tetragonal BrCsGeI2 in No. 123 / PET-MAD-S 1.6 (machine-learned potential) / bulk modulus B: 21 GPa
tetragonal AlGaN5Sc3 in No. 107 / MACE-MPA-0+D3(BJ) (machine-learned potential) / C44: 144.8 GPa / Voigt-Reuss-Hill Poisson ratio ν_VRH: 0.233 / longitudinal acoustic velocity (polycrystalline average): 9.075 km/s / transverse sound velocity vt of the polycrystalline aggregate: 5.352 km/s / Debye temperature from elastic wave velocities: 807.2 K
ε-titanium dihydride in No. 139 / SevenNet-l3i5 (machine-learned potential) / modulus of rigidity (Hill average): 28.38 GPa / modulus of elasticity (Hill average): 80.39 GPa / C11: 237.6 GPa / C12: 136.2 GPa / C13: 149.8 GPa / C33: 153.0 GPa
hexagonal C6Nb5 in No. 193, sheared by +1.8% between the [11-20] and [0001] axes / r²SCAN / mean nearest-neighbour distance: 2.193 Å / min. Nb–1NN distance: 2.185 Å / maximum distance from Nb to its first-shell neighbors: 2.242 Å
rhombohedral CNTaZr in No. 160 / SCAN (remark: doubtful: it includes the strain energy of another functional's geometry) / E_form: -1.2 eV/atom
InGa4AlSb6 in Cm / GGA-PBE / E_form: -0.1 eV/atom
AuBr in P42/ncm, -4.5% uniaxial strain along [100] / MACE-MPA-0+D3(BJ) (machine-learned potential) / elastic strain energy: 2.147 meV/atom / applied uniaxial stress (σ > 0 for tension): -0.558 GPa
orthorhombic zirconium orthogermanate in No. 47 / rigid-ion Morse (force field) / modulus of rigidity (Hill average): 121.7 GPa / modulus of elasticity (Hill average): 317.5 GPa / Voigt-Reuss-Hill Poisson ratio ν_VRH: 0.304 / longitudinal acoustic velocity (polycrystalline average): 8.785 km/s / transverse sound velocity vt of the polycrystalline aggregate: 4.660 km/s / Debye temperature from elastic wave velocities: 692.0 K
MoS2Se2W, two-dimensional (2D) nanosheet / GGA-PBEsol / electron affinity (EA): 3.9 eV
orthorhombic Ag2CoNa3O4 in No. 31 / r²SCAN / net magnetic moment μ: 0.0 μB/atom
FeB in Pnma, -1% biaxial strain in the (001) plane / GGA-PBEsol / DOS near EF (about ±0.2 eV): 0.791 states/eV per atom / spin polarization near the Fermi level: -77.79 % / max. atomic spin moment ms: 1.148 Bohr magnetons / elastic strain energy: 2.688 meV/atom / average in-plane stress (tensile positive): -5.489 GPa [expt.: unstrained FeB (Pnma): ordered moment = 1.1 μB (for Fe, 4 K, magnetisation)]
ε-elemental iron, +1.5% (0001) biaxial strain, out-of-plane dimension fixed / GGA-PBEsol / mean nearest-neighbour distance: 2.389 Å / min. Fe–1NN distance: 2.389 Å / maximum distance from Fe to its first-shell neighbors: 2.464 Å
TaNb2N3 in Immm / GGA-PBE / DOS near EF (about ±0.2 eV): 0.464 states/eV per atom
ilmenite-type LN / MACE-MPA-0 (machine-learned potential) / average volume per atom: 12 Å³/atom [expt.: volume = 11.26 Å³/atom (diffraction)]
monoclinic Ge6Si5Sn in No. 5, +2% biaxial strain parallel to (010) / PET-MAD-S 1.6 (machine-learned potential) / minimum optical phonon frequency ω_min at the Γ point (imaginary modes negative): 83.04 cm^-1
tetragonal NVW in No. 129 / PET-OMAD-S (machine-learned potential) / minimum optical phonon frequency ω_min at the Γ point (imaginary modes negative): 113.2 cm^-1